Computed values

Task: estimate the TASK result for tetragonal ordered Mg0.4Cd0.6S0.8Se0.2 (I-4m2).
Answer: calculated energy band gap 3.35 eV

Measurements on PdSbSe (phase not stated) find a band gap of 0 eV (a metal, no gap).
Q: What does DFT (PBEsol) give for milotaite (PdSbSe)?
A: The calculated energy band gap is 0.00 eV.

Task: estimate the vdW-DF3-opt1 result for Sr3Zn6Sn3PbGe2 (Fmm2).
Answer: calculated energy band gap 0.00 eV

Q: What does r2SCAN+rVV10 give for SrAu2GaAl (I-4m2)?
A: The calculated energy band gap is 0.00 eV.

Task: estimate the r2SCAN meta-GGA result for tetragonal Ta4Mo3 (I4/mmm) (-1% uniaxial strain along [100]).
Answer: calculated energy band gap 0.00 eV

Q: What does DFT-LDA give for TaTiNb4Ge4 (P4/m)?
A: The calculated energy band gap is 0.00 eV.

Task: estimate the DFT-LDA result for CdB2O4 (I4/m).
Answer: calculated energy band gap 2.80 eV

Q: What does rev-vdW-DF2 give for W3VS7Te (P3m1) (spins alternating (0001) planes)?
A: The calculated energy band gap is 0.00 eV.

In the lab, HgSe (F-43m) shows a band gap of 0.0 eV (zero-gap material).
Task: estimate the DFT (PBEsol) result for HgSe (I-43m).
Answer: calculated energy band gap 0.00 eV

Task: estimate the HSE06 hybrid DFT result for rhombohedral MoRu3Ge4 (R3).
Answer: calculated energy band gap 0.00 eV

Task: estimate the r2SCAN+D3(BJ) result for triclinic C10H8BI2N2 (P-1).
Answer: calculated energy band gap 0.00 eV

Q: What does GAM give for hexagonal HfNi6Ge6 (P6/mmm) (+1.5% biaxial strain in the (0001) plane, other dimensions held)?
A: The calculated energy band gap is 0.00 eV.

Q: What does DFT-LDA give for tetragonal Nb4MoGe3 (I4/mcm)?
A: The calculated energy band gap is 0.00 eV.

Task: estimate the HSEsol result for tetragonal Lu4FeZn3 (P4/mmm) (on the lattice of Sc4FeZn3).
Answer: calculated energy band gap 0.00 eV

Task: estimate the rVV10 result for monoclinic germanium tetrabromide (C2/c) (at 8 GPa).
Answer: calculated energy band gap 1.83 eV

Q: What does PBEsol+DMFT give for ScV2Ga4 (I4/mmm)?
A: The calculated energy band gap is 0.00 eV.

Q: What does HSE06 hybrid DFT give for NaLiRaSnSe4 (I-4)?
A: The calculated energy band gap is 2.95 eV.

Task: estimate the LAK result for triclinic ordered AgAlSTe0.5Se0.5 (P1) (P1 order with 50% unlike pairs).
Answer: calculated energy band gap 0.32 eV

Task: estimate the BLYP+U result for tetragonal Ba2TiSnO6 (P4/mmm) (P4/mmm order with 67% unlike pairs).
Answer: calculated energy band gap 2.52 eV

Task: estimate the r2SCAN meta-GGA result for rhombohedral Li3CuF6 (R3) (on the lattice of Li3AgF6) (remark: doubtful: the cells may be in different spin or electronic states, so their differences needn't come from the stated change).
Answer: calculated energy band gap 2.02 eV

Task: estimate the HSE03 result for monoclinic W3SSe5 (Cm).
Answer: calculated energy band gap 0.00 eV

As measured, ZnSiAs2 (I-42d) has a band gap of 1.7 eV.
Task: estimate the PBE0 result for ZnSiAs2 (Pna21).
Answer: calculated energy band gap 2.45 eV

Q: What does HSE06 hybrid DFT give for trigonal Ca2PdAu3In2 (P3m1) (+2% biaxial strain in the (0001) plane)?
A: The calculated energy band gap is 0.00 eV.

Q: What does HSE06 hybrid DFT give for tetragonal RuAl2B2 (P4/mbm)?
A: The calculated energy band gap is 0.00 eV.

Q: What does SCAN+rVV10 give for monoclinic BaZrTi2O7 (C2)?
A: The calculated energy band gap is 4.25 eV.

Q: What does r2SCAN+SOC give for CsCl-type TiAu (at 7.5 GPa)?
A: The calculated energy band gap is 0.00 eV.

Task: estimate the r2SCAN+D3(BJ) result for monoclinic CuInBr4 (C2/m) (-1.2% biaxial strain in the (100) plane).
Answer: calculated energy band gap 0.73 eV

Q: What does HSE06 hybrid DFT give for orthorhombic BaFeNiP2 (F222) (remark: doubtful: the cell isn't fully relaxed)?
A: The calculated energy band gap is 0.00 eV.

Task: estimate the rev-vdW-DF2 result for trigonal SrAg2SeTe (P3m1) (-3% biaxial strain in the (10-10) plane).
Answer: calculated energy band gap 0.16 eV

Q: What does HSE12s give for monoclinic ordered Zr2Al0.5In0.5 (Pm)?
A: The calculated energy band gap is 0.00 eV.

Task: estimate the HSE06+D3 result for orthorhombic C2Cl4N3P (Cmcm) (at 1 GPa).
Answer: calculated energy band gap 4.83 eV

Task: estimate the HSE12s result for rhombohedral Tl4SnSe8 (R3m).
Answer: calculated energy band gap 0.00 eV